Calculations on ZrCoBi [F-43m] (+1.5% biaxial strain in the (110) plane) with LDA (remark: doubtful) yield a harmonic mean of the directional hole effective masses of 0.418 m_0.
With PET-OMAD-S (machine-learned potential), we obtain for rock-salt LaP [Fm-3m] (-3% biaxial strain in the (001) plane) (remark: without LO-TO splitting) a highest Γ-point phonon frequency of 197 cm-1.
With PBEsol, we obtain for Cu3Ge [P-6m2] (+0.75% biaxial strain in the (0001) plane) an a-axis lattice constant of 2.711 angstrom, a length of lattice vector c of 8.146 angstrom, a density of 8.431 g/cm^3, a nearest-neighbor distance averaged over all atoms of 2.545 angstrom, a shortest bond length from Cu to its first coordination sphere of 2.521 angstrom and a longest center-to-vertex distance in the Cu coordination polyhedron of 2.711 angstrom.
With PBE, we obtain for CdZnSeTe [P3m1] (+1% biaxial strain in the (0001) plane) a volume of 30.5 Å^3/atom.
Experiment gives GeO2 (P42/mnm) an electronic permittivity of 4.1 (in the basal plane). Experiment gives GeO2 (amorphous) a refractive index of 1.606 (fused). Experiment gives GeO2 (hexagonal, P3121) a size of the birefringence of 0.04. Calculations on β-quartz GeO2 [P6222] with PBE yield a min. optical phonon freq. at Γ (imag. as negative) of -108.9 cm-1, an average high-frequency dielectric constant of 2.804, a direction-averaged n(0) of 1.675 and a refractive index difference n_e − n_o of 0.012.
With PBEsol, we obtain for Sc2InN3 [P-3m1] (+2.4% shear strain between [0001] and [1-100]) a theoretical VBM–CBM gap of 0.40 eV.
Calculations on ordered Hf0.2Ti0.8N [Immm] with LDA (remark: doubtful: it includes the strain energy of another functional's geometry) yield an enthalpy of formation of -2.16 eV/atom.
With r²SCAN, we obtain for ZrWC2 [Pmm2] an a-axis lattice constant of 2.870 angstrom, a unit cell dimension b of 3.071 angstrom, a length of lattice vector c of 5.394 angstrom, a density of 10.45 g/cm^3, a nearest-neighbor distance averaged over all atoms of 2.223 angstrom and a shortest bond length from Zr to its first coordination sphere of 2.334 angstrom.
With WC, we obtain for Ga5AlN6 [P3m1] a volume of 11.4 Å^3/atom.
With PBE, we obtain for ordered K0.8Na0.2Cl [C2/m] (-2% biaxial strain in the (001) plane) a longest center-to-vertex distance in the K coordination polyhedron of 3.228 angstrom and a strain along the (001) plane normal of 1.470 %.
Experimentally, CaCd2As2 (P-3m1) has a volume of 23.99 Å³/atom (diffraction). Calculations on CaCd2As2 [P-3m1] with PBE yield a volume of 24.8 Å^3/atom.
Calculations on HfTe2 [P-3m1] with rev-vdW-DF2 yield a volume of 30.7 Å^3/atom.
Calculations on Cs4LiAgV2O8 [Cm] (+3% uniaxial strain along [100]) with HSE06 yield a theoretical VBM–CBM gap of 4.65 eV.
Calculations on CrMoN2 [P-3m1] with PBEsol yield a density of states within about 0.2 eV of the Fermi energy of 0.646 states/eV per atom and a ⟨v_F⟩ of 4.538 10⁵ m/s.
With SevenNet-0+D3(BJ) (machine-learned potential), we obtain for hexagonal BaTiO3 [P6_3/mmc] (+1% uniaxial strain along [0001]) an E_strain of 0.982 meV per atom and a uniaxial stress (tension positive) of 2.358 GPa.
Calculations on MnFeAl2Sn2 [P-4m2] (-2.4% biaxial strain in the (001) plane) with PBEsol yield a volume of 16.0 Å^3/atom.
Calculations on Mo2SSe2Te [Pm] (-2% uniaxial strain along [010]) with PET-OMat-S+D3(BJ) (machine-learned potential) yield a volume of 20.0 Å^3/atom.
Calculations on Ge2SiN4 [I-42d] with MACE-MPA-0 (machine-learned potential) yield a volume of 11.1 Å^3/atom.
With PBEsol, we obtain for TaCrN2 [P-6] a volume of 10.0 Å^3/atom.
Calculations on Mg4Ni3 [C2/m] with MACE-MPA-0 (machine-learned potential) yield a bulk elastic modulus of 68 GPa.
Calculations on Zn2SnSiO6 [R3] (+1.2% biaxial strain in the (0001) plane) with PBEsol yield a strain along the (0001) plane normal of -0.849 %.
Calculations on AgI [F-43m] (started as I-4m2) with SCAN yield a relative energy vs. the wurtzite polymorph of 0.49 meV per atom.
With MACE-MPA-0 (machine-learned potential), we obtain for In3Ga2N4As [R3m] a C44 of 37.54 GPa, a polycrystalline Poisson's ratio ν (Hill average) of 0.313, an estimated Vickers hardness (empirical correlation) of 6.227 GPa, a longitudinal sound speed in the polycrystalline material of 4.955 km/s, a speed of sound (shear waves, polycrystal) of 2.584 km/s and a Θ_D (elastic) of 337.9 K.
Calculations on ordered InSe0.5S0.5 [Cm] with PET-MAD-S 1.6+D3(BJ) (machine-learned potential) yield a volume of 27.7 Å^3/atom.